1. trigonal Ge2Bi2Te5, neutral Ge(i), 36 atoms/cell: rev-vdW-DF2 theoretical largest energy gap near the Fermi level 0.487 eV, theoretical HOMO-LUMO energy gap ΔE_HL 0.000 eV
2. 1T-stannic sulfide, neutral S(i), 27-atom simulation cell, +1% equibiaxial strain parallel to (0001): HSE06@PBE theoretical largest energy gap near the Fermi level 1.206 eV, theoretical HOMO-LUMO energy gap ΔE_HL 1.206 eV [expt.: SnS2 (P-3m1): band gap = 2.1 eV (n-type)]
3. MoSTe (Cm, monoclinic), neutral Vac(S) (site 2 of 3), 27 atoms/cell: PBE0@PBE theoretical largest energy gap near the Fermi level 1.408 eV, theoretical HOMO-LUMO energy gap ΔE_HL 1.408 eV
4. GaAlO3 (Cc, monoclinic), neutral Ga(Al), 30 atoms/cell: HSE06@PBE theoretical largest energy gap near the Fermi level 5.091 eV, theoretical HOMO-LUMO energy gap ΔE_HL 5.091 eV [expt.: GaAlO3 (alloy, R-3c): band gap = 6.45 eV (film, XPS energy-loss onset)]
5. Ag2SiTeO6 (R3, rhombohedral), Ge(Si), 1/4 substitution: HSE06@PBE (remark: doubtful) theoretical largest energy gap near the Fermi level 2.104 eV
6. SnSi7C8 (P3m1), In substituting for Si (site 5 of 7), 14.3% In: rSCAN (remark: doubtful: the cells may be in different spin or electronic states, so their differences needn't come from the stated change) theoretical largest energy gap near the Fermi level 0.301 eV
7. SiGeO4 (Pnc2, orthorhombic), Ga(Ge), 1/4 substitution: revPBE+D3(BJ) theoretical largest energy gap near the Fermi level 2.793 eV, theoretical HOMO-LUMO energy gap ΔE_HL 0.000 eV
8. anhydrous lithium hydroxide (LiOH), neutral Vac(Li) in a sheet, 24 atoms/cell: PBE+D3(BJ) theoretical largest energy gap near the Fermi level 3.665 eV, theoretical HOMO-LUMO energy gap ΔE_HL 0.779 eV